Simulation summary

chalcopyrite copper aluminum disulfide by HSE → formation energy per atom -0.99 eV atom⁻¹
Zr4CoCu3 in P4/mmm by r²SCAN → formation energy per atom -0.15 eV atom⁻¹
Mg5Se4S in Cmc21 by HSE → formation energy per atom -1.45 eV atom⁻¹
Tc4Fe3Ga2 in P-1 by r²SCAN → formation energy per atom -0.06 eV atom⁻¹
tetragonal CuGa3As2Te2 in P-4m2 by r2SCAN+rVV10 → formation energy per atom -0.36 eV atom⁻¹
monoclinic Cu8Mg4Ge4Te15Cl in Cm by GGA-PBEsol → formation energy per atom -0.24 eV atom⁻¹
tetragonal Mn5ZnGa4 in P4/mmm by r²SCAN → formation energy per atom -0.20 eV atom⁻¹
K2NiF4-type Ca2GeO4 in I4/mmm by r²SCAN → formation energy per atom -2.70 eV atom⁻¹
tetragonal KCuZnTe2 in I-4m2 by HSE → formation energy per atom -0.69 eV atom⁻¹
pyrochlore La2Ir2O7 by r²SCAN → formation energy per atom -2.21 eV atom⁻¹
Ru2Ge in Pnma by r²SCAN → formation energy per atom -0.08 eV atom⁻¹
tetragonal Cs3Sr2H7 in I4/mmm by r²SCAN → formation energy per atom -0.44 eV atom⁻¹
orthorhombic Sr3EuO4 in Cmmm by r2SCAN+rVV10 → formation energy per atom -3.04 eV atom⁻¹
trigonal Mo2Zn9Ga3 in P-3m1 by r2SCAN+rVV10 → formation energy per atom -0.11 eV atom⁻¹
Y5Ge4 in Cmce by r²SCAN → formation energy per atom -0.99 eV atom⁻¹
monoclinic CdZn15O16 in Cm by r2SCANh → formation energy per atom -1.63 eV atom⁻¹
monoclinic Cu2GeS3 in Cc by r²SCAN → formation energy per atom -0.41 eV atom⁻¹; vs measured: formation enthalpy -0.3691 eV/atom (298 K, EMF with Cu4RbCl3I2 solid electrolyte)
monoclinic V5C2 in C2/c by OFR2 → formation energy per atom -0.46 eV atom⁻¹
hexagonal FeNb4S8 in P63/mmc by r²SCAN → formation energy per atom -1.21 eV atom⁻¹
hexagonal cadmium sulfide in P6222 by r²SCAN → formation energy per atom -0.72 eV atom⁻¹; vs measured: CdS (hexagonal, P63mc): formation enthalpy -0.839 eV/atom
orthorhombic rubidium peroxide in Immm by r²SCAN → formation energy per atom -1.13 eV atom⁻¹; vs measured: formation enthalpy -472 kJ/mol (298 K)
LaGeBO5 in P31 by r2SCAN+rVV10 → formation energy per atom -2.83 eV atom⁻¹
tetragonal lithium calcium germanate in I-42m by r²SCAN → formation energy per atom -2.45 eV atom⁻¹
orthorhombic tungsten trioxide in Pbcm by HSE → formation energy per atom -2.12 eV atom⁻¹; vs measured: WO3 (yellow, P21/c): formation enthalpy -840 kJ/mol (298 K)